Simulation summary

RbKNaP (P6_3mc) | rSCAN | ΔEf: -0.35 eV/atom
Mg2LaHgP3 (P6_3/mmc) | BEEF-vdW | B0: 59 GPa
MgYIr2Ga2 (P-3m1), -1% biaxial strain in the (0001) plane | r2SCAN | mean atomic volume: 17.4 Å^3/atom
HfZr3Al4 (Cm) | optB88-vdW | electronic DOS in a window of about ±0.2 eV centered on the Fermi energy: 0.722 states/eV per atom
CsYTeSe (R3m) | PET-MAD-S 1.6 (machine-learned potential) | B0: 32 GPa
CaMn2Sb2 (P2_1/m) | MS0 | electronic DOS in a window of about ±0.2 eV centered on the Fermi energy: 0.470 states/eV per atom | degree of spin polarisation around EF: -1.52 % | highest spin moment of any atom: 3.280 Bohr magnetons [expt.: CaMn2Sb2 (trigonal CaAl2Si2-type, P-3m1): ordered moment 2.8 μB (for Mn, neutron diffraction)]
CuCN2 (Cmcm) | PBEsol | ΔEf: 0.36 eV/atom
CoZn2Al6 (P-62m) | PBEsol | mean atomic volume: 14.8 Å^3/atom
Zn5STe4 (I-4m2) | MS1 | hole effective mass mh* harmonically averaged over directions: 0.233 m0
MnAg2AuS4 (I-42m), +1% biaxial strain in the (001) plane | r2SCAN | perpendicular strain ε⊥ along the (001) normal: -1.900 %
LuInP2O8 (I-4m2) | PBEsol | ΔEf: -2.59 eV/atom
Mo2BGe (P6_3/mmc) | rev-vdW-DF2 (remark: doubtful: it includes the strain energy of another functional's geometry) | ΔEf: -0.26 eV/atom
KNaCdSiS2Se2 (P1) | PET-MAD-S 1.6 (machine-learned potential) | lowest zone-center optical phonon frequency (negative if imaginary): 54.63 cm-1
Cs3Rb2CuSb2 (R-3m) | PBEsol | mean atomic volume: 40.3 Å^3/atom
MgNbGa2 (P4/mmm) | PBEsol | ΔEf: -0.20 eV/atom
NbV2C2 (R-3m) | r2SCAN | ρ × λ parallel to the c axis: 9.922 10⁻¹⁶ Ω m²
BeZn3Se4 (I-42m) | r2SCAN | lowest zone-center optical phonon frequency (negative if imaginary): 80.73 cm-1
MgZnS2 (Pmc21) | GW (G₀W₀@r²SCAN) | computed Eg: 4.45 eV
MgBeSe2 (Cm) | LAK (remark: doubtful: it includes the strain energy of another functional's geometry) | ΔEf: -1.08 eV/atom
ScAlRu2 (Fm-3m) | HSE12s (remark: doubtful: it includes the strain energy of another functional's geometry) | ΔH_mix relative to ScRu (Pm-3m) and AlRu (Pm-3m): 64.22 meV atom⁻¹
Ag2CrInO4 (C2/m) | optB86b-vdW+U (remark: not the ground state) | magnetic moment per atom: 0.00 μ_B/atom
DyTi2Co2 (I4/mmm), -0.75% uniaxial strain along [100] | BEEF-vdW | electronic DOS in a window of about ±0.2 eV centered on the Fermi energy: 2.239 states/eV per atom | degree of spin polarisation around EF: -59.60 % | highest spin moment of any atom: 4.587 Bohr magnetons
MgZn3S4 (R3m), on the lattice of MgZn3Se4 | B1WC | computed minimum vertical band gap: 2.611 eV [expt.: Zn0.75Mg0.25S (alloy, P63mc): band gap 3.95 eV (film, 300 K, optical transmission)]
Cd2Zn3O5 (I-4m2) | HSE06 | computed Eg: 1.59 eV [expt.: Cd0.4Zn0.6O (alloy, wurtzite, P63mc): optical gap 2.95 eV (direct, electrodeposited polycrystalline film, optical transmission)]
Mg2Pd2Al (Immm), +1% uniaxial strain along [001] | HSE06 | electronic DOS in a window of about ±0.2 eV centered on the Fermi energy: 0.331 states/eV per atom | E(ε) − E(0): 0.155 meV atom⁻¹ | σ_uniaxial (tensile > 0): 0.677 GPa
Sr2Pd3Ge (R-3m) | HISS | computed Eg: 0.00 eV
CoZn5 (R32) | PBEsol | electronic DOS in a window of about ±0.2 eV centered on the Fermi energy: 0.432 states/eV per atom
CsScS2O8 (P-3m1) | r2SCAN | static dielectric constant κ: 6.9
LaY2AlC (P4/mmm) | r2SCAN | mean atomic volume: 25.1 Å^3/atom
Cd3Zn4Se7 (R3m) | HSE06 | computed Eg: 1.72 eV
HfTeSe (C2/m) | rVV10 | ΔEf: -1.01 eV/atom
Mg3Zn3S2Se2Te2 (C2) | r²SCAN+SOC | mean atomic volume: 25.3 Å^3/atom